Simulation summary

formula & space group & system & functional & average volume per atom [Å3/atom] & observed \\
\hline
Co3 Ru1 Si8 & Cmmm, no. 65 & at 10 GPa & PBEsol & 12.5 & - \\
Pt2NiCd & C2/m & - & MACE-MPA-0 (machine-learned potential) & 15.4 & - \\
Nb1 O8 Ti1 Zr2 & P-4m2, no. 115 & - & PBE & 11.0 & - \\
MnCoC2O6 & R-3 & -2.25% biaxial strain in the (0001) plane & PBE & 9.8 & - \\
S5 Se3 Sn4 & P3m1, no. 156 & (0001) in-plane biaxial strain of +2% & LDA & 23.2 & - \\
Al1 As3 B2 & P3m1, no. 156 & (0001) in-plane biaxial strain of +1.6% & LDA & 16.8 & - \\
B1 Bi1 Sc3 & Pm-3m, no. 221 & - & PET-OMat-S (machine-learned potential) & 20.6 & - \\
Al1 Cu2 In1 O4 & C2/m, no. 12 & - & PBEsol & 11.8 & - \\
SnGe5Si10 & P1 & - & GFN1-xTB (tight binding) & 23.2 & - \\
La2 Ni1 O4 & Fmmm, no. 69 & - & PET-OMat-S (machine-learned potential) & 13.7 & La2 Ni1 O4 (Cmce): volume = 13.39 Å³/atom (diffraction) \\
C1 Si1 & P6$_{3}$/mmc, no. 194 & - & PBEsol & 8.4 & C1 Si1 (24-layer polytype, R3m): volume = 10.37 Å³/atom (diffraction) \\
Hf3 O8 Si1 & Amm2, no. 38 & - & PET-OMat-S (machine-learned potential) & 11.0 & - \\
LuOCl & P4/nmm & - & LDA & 15.1 & - \\
Al2 Co1 Ru1 & P4/mmm, no. 123 & - & SevenNet-l3i5 (machine-learned potential) & 12.7 & - \\
In1 O3 Sc1 & R32, no. 155 & uniaxial [1-100] strain of +1% & PBEsol & 12.2 & - \\
B2 RuAl & - & (001) in-plane biaxial strain of -1.2% & PBEsol & 13.0 & unstrained RuAl (Pm-3m): volume = 13.39 Å³/atom (diffraction) \\
Al7PAs6 & R3m & +1.2% uniaxial strain along [0001] & PET-OMat-S (machine-learned potential) & 23.3 & - \\
In1 Mn1 O7 Zn4 & P6$_{3}$/mmc, no. 194 & - & PBE+U & 12.4 & - \\
C3 Nb1 Ta2 & P-3m1, no. 164 & - & PBE & 11.2 & - \\
h-BN & - & - & rev-vdW-DF2 & 8.9 & volume = 9.04 Å³/atom (diffraction) \\
S1 Se1 Zn2 & P-4m2, no. 115 & (001) in-plane biaxial strain of +0.75% & PBEsol & 20.8 & - \\
Lu & P63/mmc & - & PW91 & 28.8 & volume = 29.69 Å³/atom (diffraction) \\
C6 Hf3 Nb1 Ta2 & C2/m, no. 12 & (001) in-plane biaxial strain of +2% & PET-MAD-S 1.6 (machine-learned potential) & 12.0 & - \\
C4 Ge1 Si3 & R3m, no. 160 & at 5 GPa & PBEsol & 10.6 & - \\
Hf1 O2 & P4$_{2}$/nmc, no. 137 & uniaxial [001] strain of -1.5% & PET-OMAD-S (machine-learned potential) & 10.7 & unstrained Hf1 O2 (P21/c): volume = 11.53 Å³/atom (diffraction) \\
Ag1 Al4 Cu1 & Cmmm, no. 65 & - & PBE & 18.0 & - \\
C3 Ge2 Si4 Sn1 & R3m, no. 160 & at 3 GPa & PBE & 15.3 & - \\
wurtzite InN & P6$_{3}$mc, no. 186 & - & r2SCAN & 15.6 & volume = 15.39 Å³/atom (diffraction) \\
CdHgTe2 & P3m1 & - & PET-OMat-S (machine-learned potential) & 36.7 & - \\
ZrN & P63/mmc & - & SevenNet-0 (machine-learned potential) & 12.7 & ZrN (Fm-3m): volume = 11.99 Å³/atom (diffraction) \\
GeSi3O8 & Cmmm & - & PET-MAD-S 1.6 (machine-learned potential) & 8.2 & - \\
rocksalt RbI & - & - & PET-OMat-S (machine-learned potential) & 52.6 & volume = 49.47 Å³/atom (diffraction) \\